Computed values

Formula	Symmetry	Case	experiment	Method	Remark	Result
SrRuO3	Pnma	-	volume 12.08 Å³/atom (diffraction)	HSE06	-	mean atomic volume 12.0 Å^3/atom
sodium indate	R-3m	-	-	TPSS	doubtful: it includes the strain energy of another functional's geometry	E_form -1.69 eV atom⁻¹
CeRu2CP	Cmcm	(001) in-plane biaxial strain of +2.25%	-	PET-OMat-S (machine-learned potential)	-	mean atomic volume 15.5 Å^3/atom
TiMoFe2As4	Pm	using the CrMoFe2As4 cell parameters	-	r2SCAN	-	average distance from each atom to its closest neighbor 2.449 Å; average Ti-site bond length (6 nearest neighbors) 2.547 Å
lead thiosilicate	Ama2	-	Pb2SiS4 (P21/c): volume 24.43 Å³/atom (diffraction)	SevenNet-0 (machine-learned potential)	-	mean atomic volume 25.8 Å^3/atom
C34H42N6NiS4	P-1	at a pressure of 1 GPa	-	r2SCAN+D3(BJ)	-	frequency of the lowest Γ-point optical mode (negative values denote imaginary frequencies) 38.94 cm-1
Ti3TaTl2C2	P3m1	at a pressure of 3 GPa	-	r2SCAN	-	ΔV/V -1.966 %
BaSrCuP2	Cmc21	-	-	PBEsol	-	mean atomic volume 26.0 Å^3/atom
WC-type molybdenum monocarbide	-	+2% axial strain along [1-100] at fixed cross-section	unstrained MoC (NaCl type, Fm-3m): band gap 0 eV (a metal, no gap)	HSE06	-	theoretical band gap 0.00 eV
HT-TiPtGe	Pnma	shear strain of +3% between the [001] and [100] directions	-	r2SCAN	-	elastic strain energy 3.902 meV per atom; shear stress 2.666 GPa
PdNi5	P-62m	-	-	PET-OMat-S (machine-learned potential)	-	mean atomic volume 11.6 Å^3/atom
Zr2Co3Ni	R-3m	-	-	r2SCAN+SOC	-	electronic density of states near the Fermi level (within about 0.2 eV) 1.222 states/eV per atom
AuInTeSe	P4mm	-	-	SevenNet-l3i5 (machine-learned potential)	-	mean atomic volume 25.5 Å^3/atom
Li2Ta2SeTe3	P3m1	at a pressure of 1 GPa	-	PBEsol	-	harmonic mean of the directional hole effective masses 0.808 m0
MoZrSnSe6	P312	-	-	rev-vdW-DF2	-	mean atomic volume 24.1 Å^3/atom
yttrium sesquicarbide	I-43d	-3% axial strain along [110] at fixed cross-section	-	r2SCAN	doubtful: the cells may differ in a second way, such as a distortion that only some of them made, so their differences needn't come from the stated change	minimum distance from Y to its nearest neighbors 2.439 Å
Fe5Sn	P-3m1	-4.5% biaxial strain in the (0001) plane	-	PBEsol	-	ε_⊥ (normal to the (0001) plane) 4.540 %
Fe2PtPdNi4	Pmm2	-	-	rMS-RPBEl	-	net magnetic moment μ 1.26 Bohr magnetons per atom
LiAg2MoO3F3	R3	-	-	HSE12	-	theoretical band gap 4.15 eV
ScCo3B2	P6/mmm	shear strain of +0.75% between the [11-20] and [0001] directions	-	LDA	-	electronic density of states near the Fermi level (within about 0.2 eV) 0.505 states/eV per atom; elastic strain energy 0.280 meV per atom; shear stress 1.240 GPa
ordered Ga0.5Al0.5As	P63mc	-	-	r2SCAN	doubtful	electronic density of states near the Fermi level (within about 0.2 eV) 0.067 states/eV per atom
C6H8O4	P1	at a pressure of 4 GPa	C6H8O4 (P1): a = 4.558, b = 4.747, c = 8.15 Å (293 K, X-ray diffraction, on the paper's own axes)	r2SCAN+D3(BJ)	doubtful: the cell's symmetry or starting geometry may have kept it from a lower structure	cell length a 4.172 Å; unit-cell edge length b 4.192 Å; c lattice constant 7.713 Å; density 1.811 g/cc; ΔV/V -15.16 %
Zr3Se	Cmcm	uniaxial strain ∥ [010]: +4.5%	-	r2SCAN	-	electronic density of states near the Fermi level (within about 0.2 eV) 0.709 states/eV per atom; elastic strain energy 18.68 meV per atom; uniaxial normal stress (compression negative) 5.831 GPa
Lu2ScO2	I4/mmm	using the Lu2BiO2 cell parameters	-	SevenNet-0 (machine-learned potential)	doubtful: a control may not isolate what it is meant to, or may not be quite as described	compression modulus 31 GPa
TaWNbC3	P3m1	-	-	r2SCAN	-	density 12.51 g/cc; average distance from each atom to its closest neighbor 2.207 Å; cell length a 3.139 Å; c lattice constant 7.678 Å; average Ta-site bond length (6 nearest neighbors) 2.223 Å
LaAuO2	Pnnm	+1.5% (010) biaxial strain, out-of-plane dimension fixed	-	r2SCAN	doubtful	harmonic mean of the directional hole effective masses 1.078 m0
niobium dioxide	Pbca	-	NbO2 (I41/a): volume 11.71 Å³/atom (diffraction)	MACE-MPA-0 (machine-learned potential)	-	mean atomic volume 11.3 Å^3/atom
MnCo2Pb	Fm-3m	-	-	r2SCAN	-	net magnetic moment μ 1.39 Bohr magnetons per atom
Cr4Ru	I4/m	-1% biaxial strain in the (100) plane	-	MACE-MPA-0 (machine-learned potential)	-	mean atomic volume 12.0 Å^3/atom
ThBi	Imma	-	-	MACE-MPA-0 (machine-learned potential)	-	Debye temperature Θ_D from the average sound velocity 121.0 K
Nb3As2	P4/m	-	-	BEEF-vdW	-	mean atomic volume 17.4 Å^3/atom
lead metastannate	I4/mcm	(001) in-plane biaxial strain of +1.5%	unstrained PbSnO3 (Fd-3m): band gap 2.8 eV (powder, UV-vis diffuse reflectance)	LDA	-	theoretical band gap 1.49 eV